{"formula": "MgNiFe4O8", "sg": "R3m", "case": "-2.4% biaxial strain in the (0001) plane", "xc": "PBEsol", "remark": "not the ground state; doubtful: a reported test of magnetic order or of stability may not show what is said of it", "magnetization M [μB per atom]": 0.66, "measured": "MgNiFe4O8 (alloy, Fd-3m): saturation moment per atom = 0.2132 μB (nanostructure, 5 K, SQUID saturation magnetization)"}
{"formula": "L12 Ni3Ge", "case": "using the Ni3Si cell parameters", "xc": "MS2", "magnetization M [μB per atom]": 0.06}
{"formula": "CrTlSe2O8", "sg": "No. 12", "xc": "PBE+U", "magnetization M [μB per atom]": 0.25}
{"formula": "Ni-Fe compound NiFe", "sg": "No. 221", "case": "pressure: 7.5 GPa", "xc": "SCAN", "magnetization M [μB per atom]": 1.85, "measured": "Fe0.5Ni0.5 (alloy, Fm-3m) at ambient pressure: saturation moment per atom = 1.56 μB (single crystal, 300 K, disordered, volume magnetization)"}
{"formula": "gadolinium cobalt osmium germanide (Gd2Co3OsGe4)", "sg": "No. 115", "xc": "PBE+U", "magnetization M [μB per atom]": 1.33}
{"formula": "cadmium manganite (CdMn2O4)", "sg": "No. 70", "xc": "HSEsol", "magnetization M [μB per atom]": 0.00}
{"formula": "VPbNAs", "sg": "No. 156", "xc": "PBEsol", "magnetization M [μB per atom]": 0.28}
{"formula": "ReSeTe", "sg": "No. 187", "xc": "MS2", "magnetization M [μB per atom]": 0.07}